Calculated properties

tetragonal calcium zinc nitride (Ca2ZnN2) (space group I4/mmm) was studied in PET-MAD-S 1.6 (machine-learned potential), where its E_form equals -0.89 eV atom⁻¹. As measured, it has a formation enthalpy of -0.7854 eV/atom (powder, high-temperature oxide melt drop solution calorimetry). tetragonal calcium hafnium zirconium oxide (Ca2HfZrO6) (space group P4/mmm) was studied in SCAN (remark: doubtful: it includes the strain energy of another functional's geometry), where its E_form equals -3.54 eV atom⁻¹. Within GGA-PBE, monoclinic intermetallic Li3In2Bi2 (space group C2/m) (remark: doubtful: it includes the strain energy of another functional's geometry) is found to have an E_form of -0.20 eV atom⁻¹. hexagonal AlB5N6 (space group P-6m2) was studied in rVV10, where its E_form equals -0.82 eV atom⁻¹. Within MACE-MPA-0 (machine-learned potential), tetragonal cobalt nickel silicide (Co3Ni2Si10) (space group I4/mmm) is found to have an E_form of -0.46 eV atom⁻¹. Within PBE+D3(BJ), hexagonal AlB3Sb4 (space group P-6m2) is found to have an E_form of 1.00 eV atom⁻¹. cubic Ca3CTe (space group Pm-3m) was studied in TPSS, where its E_form equals -0.66 eV atom⁻¹. orthorhombic zinc nickel boride (ZnNiB) (space group Pmn21) was studied in WC, where its E_form equals 0.01 eV atom⁻¹. Within GGA-PBE, orthorhombic cobalt palladium arsenide (CoPd2As) (space group Pnma) is found to have an E_form of -0.13 eV atom⁻¹. Within DFT-LDA, trigonal intermetallic AuInSn2 (space group P-3m1) (remark: doubtful: it includes the strain energy of another functional's geometry) is found to have an E_form of -0.06 eV atom⁻¹. trigonal Mo4S2SeTe5 (space group P3m1) was studied in SevenNet-0 (machine-learned potential) (remark: doubtful: it includes the strain energy of another functional's geometry), where its E_form equals -0.48 eV atom⁻¹. trigonal TiSn3S7Se (space group P3m1) was studied in rev-vdW-DF2, where its E_form equals -0.70 eV atom⁻¹.